Simulation summary

Q: What does PBEsol give for BiGeS4Sb (I-4m2, tetragonal)?
A: The atomic volume is 23 Å³/atom.

Task: estimate the MACE-MPA-0 (machine-learned potential) result for HfO8Ti2Zr (I-4, tetragonal).
Answer: atomic volume 11 Å³/atom

As measured, Si0.5Ge0.5 (alloy, amorphous) has an optical gap of 1.45 eV (film, hydrogenated a-Si,Ge:H, about 50 at.% Ge, glow discharge, Tauc plot).
Q: What does HSE06 give for ordered Si0.5Ge0.5 (Pmma, orthorhombic) (uniaxially strained by -0.8% along [001])?
A: The computed electronic band gap is 1.0 eV.

Q: What does r2SCAN+D3(BJ) give for MgSn5O6 (Cm) (at 10 GPa)?
A: The unit-cell parameter a is 9.926 angstrom, the cell parameter along the b axis is 5.225 angstrom, the lattice parameter c is 6.750 angstrom, the volumetric mass density is 6.841 g/cm3 and the mean nearest-neighbour distance is 2.078 angstrom.

Q: What does PBE give for Ru4GeSi3 (R3)?
A: The C33 is 361.8 GPa, the C44 is 86.78 GPa, the ν_H is 0.292, the v_L (polycrystal) is 6.157 km/s, the polycrystalline shear wave velocity is 3.337 km/s and the θ_D^el is 464.2 K.

Task: estimate the r2SCAN+D3(BJ) result for YRh3C (Pm-3m).
Answer: atomic volume 14 Å³/atom

Task: estimate the TPSS result for AuLiSn2 (P-3m1, trigonal) (uniaxially strained by -1% along [0001]).
Answer: density of states within about 0.2 eV of the Fermi energy 0.352 states/eV per atom, mean Fermi velocity ⟨v_F⟩ 9.812 10⁵ m/s, energy relative to the unstrained structure 0.308 meV per atom and uniaxial stress (tension positive) -0.545 GPa

Q: What does r2SCAN+rVV10 give for Co2Pd (Cmcm) (spins ferromagnetic)?
A: The magnetization M is 1.3 μB per atom.

Task: estimate the PBEsol result for AsB2O8P (I-4, tetragonal).
Answer: average electron effective mass 1.01 mₑ

Task: estimate the PBEsol result for a freestanding sheet of Br2Cd (at the lattice parameters of CdCl2).
Answer: directional harmonic mean hole mass ⟨1/m_h*⟩⁻¹ 0.647 mₑ

Task: estimate the rigid-ion Morse (force field) result for AlCuO6Sn2 (R3, rhombohedral).
Answer: atomic volume 10 Å³/atom

Task: estimate the MACE-MPA-0 (machine-learned potential) result for Co3Cu2 (C2/m, monoclinic) (-0.8% isotropic strain within the (100) plane).
Answer: energy relative to the unstrained structure 1.083 meV per atom and mean in-plane stress σ_∥ (positive = tensile) -1.937 GPa

Q: What does PBEsol give for Ba2Se3Te3Ti2 (P-6m2, hexagonal) (at 2 GPa)?
A: The computed electronic band gap is 0.0 eV.

Experimentally, GeTe (R3m) has a shear modulus of 20 GPa (resonant ultrasound spectroscopy at room temperature). Experimentally, GeTe (rhombohedral, R3m) has a Young's modulus of 58.5 GPa (ceramic, 300 K, derived from ultrasonic sound velocities).
Task: estimate the PET-OMat-S (machine-learned potential) result for cubic GeTe (Fm-3m, cubic).
Answer: polycrystalline shear modulus in the Voigt-Reuss-Hill approximation 28.86 GPa, VRH Young's modulus 68.22 GPa and structural energy difference relative to the R3m form 24.14 meV per atom

Q: What does HSE06@PBE give for ordered Sn0.0625Ge0.0625Si0.875 (P-42m, tetragonal) (uniaxially strained by +3% along [001])?
A: The computed electronic band gap is 0.8 eV.

Q: What does PET-MAD-S 1.6 (machine-learned potential) give for AsIn2N (Cm, monoclinic)?
A: The atomic volume is 21 Å³/atom.